DFT results

1. Ga₆P₅As (P3m1, #156), ε_biax = +2% in the (0001) plane, all other strains zero: GFN1-xTB (tight binding) strain energy per atom 8.962 meV per atom, average in-plane stress (tensile positive) 3.008 GPa
2. Mg₅ZnO₆ (P4/mmm, #123): PBE+D3 volume 9.6 Å³ per atom
3. CdZnSSe (Pmm2): r2SCAN hole eff. mass (directional harmonic avg.) 0.323 m_e
4. GaAlAs2 (Cm), +1% biaxial strain in the (001) plane: r2SCAN volume 23.1 Å³ per atom
5. Au2Ni3Sn2 (C2/m), -0.75% uniaxial strain along [001]: PBE unit cell dimension a 12.10 angstrom, unit cell dimension b 4.053 angstrom, cell parameter along the c axis 5.242 angstrom, ρ_calc 10.97 g/cm^3, mean nearest-neighbor separation 2.594 angstrom, minimum distance from Ni to its nearest neighbors 2.580 angstrom
6. SnSi₂ (Imm2, #44): PBE bulk modulus B 65 GPa
7. LiAgCl₂ (R-3m, #166): PBE0@PBE theoretical min. direct gap 5.266 eV
8. Sr2ZrHfO6 (P4/mmm): r2SCAN unit cell dimension a 4.128 angstrom, cell parameter along the c axis 8.258 angstrom, ρ_calc 6.385 g/cm^3, mean nearest-neighbor separation 2.228 angstrom, minimum distance from Zr to its nearest neighbors 2.064 angstrom, longest Zr–X distance (X = first-shell neighbor) 2.081 angstrom
9. AuBiAsCl (R3m, #160): MACE-MPA-0 (machine-learned potential) (remark: doubtful: it relaxed to a cell whose proportions differ from the given one's by over 8%; without LO-TO splitting) highest phonon wavenumber at q = 0 (without LO–TO splitting) 192 cm-1
10. TiSi₃O₈ (P3m1, #156): PBE theoretical band gap E_g 4.27 eV
11. Co (Fm-3m, #225), ferromagnetic (001) planes stacked antiferromagnetically: WC electronic DOS in a window of about ±0.4 eV centered on the Fermi energy 2.105 states/eV per atom, maximum local spin moment 0.001 Bohr magnetons [measured: Co (cubic close-packed (fcc), nanocrystalline, Fm-3m): ordered moment = 1.8 μB (film, 21.6 nm, for Co, 300 K, SQUID magnetometry)]
12. WZrS₄, two-dimensional structure, uniaxial ΔL/L_0 = -0.5% along the in-plane direction orthogonal to a shortest lattice vector: PET-OMAD-S (machine-learned potential) strain energy per atom 0.202 meV per atom, σ_2D (uniaxial, tensile positive) -0.405 N/m
13. β-PbO₂, uniaxial strain ∥ [001]: -3%, transverse dimensions constant: PW91 theoretical band gap E_g 0.00 eV [measured: unstrained PbO2 (β, P42/mnm): optical gap = 1.7 eV]
14. alpha-Ga₂O₃ (R-3c, #167): PW91 theoretical band gap E_g 2.36 eV [measured: band gap = 5.1 eV (α, corundum)]
15. PdNiSi₂ (Pmc2₁, #26), uniaxial strain ∥ [100]: -0.8%: PBEsol unit cell dimension a 3.349 angstrom, unit cell dimension b 5.863 angstrom, cell parameter along the c axis 5.358 angstrom, ρ_calc 6.986 g/cm^3, mean nearest-neighbor separation 2.326 angstrom, minimum distance from Si to its nearest neighbors 2.302 angstrom
16. Ge2Sb2Te5 (Cm): WC volume 30.8 Å³ per atom
17. Ba₂ZnB₆O₁₂ (R-3, #148): vdW-DF2 theoretical band gap E_g 4.91 eV
18. Sc₇Cl₁₀ (C2/m, #12): SevenNet-l3i5 (machine-learned potential) volume 26.3 Å³ per atom [measured: volume = 23.71 Å³/atom (diffraction)]
19. zinc-blende BAs: CHGNet 0.3.0 (machine-learned potential) volume 14.2 Å³ per atom [measured: volume = 13.63 Å³/atom (diffraction)]
20. Sc₄IrCuAl₂ (R-3m, #166), (0001) biaxial strain, ε = +1%: PBE volume 18.5 Å³ per atom
21. ordered In₀.₂₅Al₀.₇₅N (P3m1, #156), at 2 gigapascals: HSE06 theoretical band gap E_g 2.58 eV
22. Ag₆AlAs (Pmm2, #25): LDA electronic DOS in a window of about ±0.2 eV centered on the Fermi energy 0.251 states/eV per atom
23. VZrS₂Se₂ (P3m1, #156): PBE (remark: doubtful: it includes the strain energy of another functional's geometry) ΔE_f -1.07 eV atom⁻¹
24. ordered Cd₀.₂₅Zn₀.₇₅S₀.₅Se₀.₅ (R3m, #160): r2SCAN lowest zone-center optical phonon frequency (negative if imaginary) 37.67 cm-1, ⟨ε_∞⟩ 5.950, polarization-averaged long-wavelength refractive index 2.439
25. CoCu₃ (I4/mmm, #139): EAM (force field) bulk modulus B 128 GPa
26. LaIr₃Ge₂ (P6/mmm, #191): PBEsol volume 17.4 Å³ per atom
27. ordered CdSe₀.₅Te₀.₅ (R3m, #160), (0001) biaxial strain, ε = -1%: PET-OMAD-S (machine-learned potential) strain energy per atom 1.492 meV per atom, average in-plane stress (tensile positive) -0.770 GPa
28. NbSSe, two-dimensional structure, biaxially strained in plane by +1.5%: LDA theoretical band gap E_g 0.00 eV
29. Sr₂TiNbO₆ (I4/m, #87), uniaxial strain ∥ [100]: +1%: r2SCAN theoretical band gap E_g 0.00 eV
30. Pb₃Cd₂Se₅ (C2/m, #12), ε_biax = +2% in the (001) plane, all other strains zero: r2SCAN strain energy per atom 7.924 meV per atom, average in-plane stress (tensile positive) 2.391 GPa
31. K₃GaF₆ (Fm-3m, #225): r2SCAN m_e* 0.56 m_e
32. LiIn (R-3m, #166): PBEsol electronic DOS in a window of about ±0.2 eV centered on the Fermi energy 0.448 states/eV per atom